Q: What does r2SCAN+D3(BJ)-ATM give for NbOBr₂ (space group C2, No. 5)?
A: The calculated min. direct gap is 1.273 eV.

Q: What does HSE06 give for the (100) face of Sc₃Pd₇ (space group C2/m, No. 12) (21.1 Å slab)?
A: The near-Fermi-level density of states (DOS, window half-width ≈ 0.2 eV) is 0.280 states/eV per atom.

Task: estimate the HSE06 result for delafossite AgAlO₂ (space group R3̄m, No. 166).
Answer: calculated largest E_g near the Fermi energy 2.832 eV and calculated HOMO-LUMO gap 2.832 eV
Experimentally, it has an optical gap of 3.6 eV (powder, diffuse reflectance).

Q: What does r2SCAN+D4 give for the (010) face of MgCdSSe (space group Cm, No. 8) (10.4 Å slab)?
A: The electron affinity is 3.64 eV.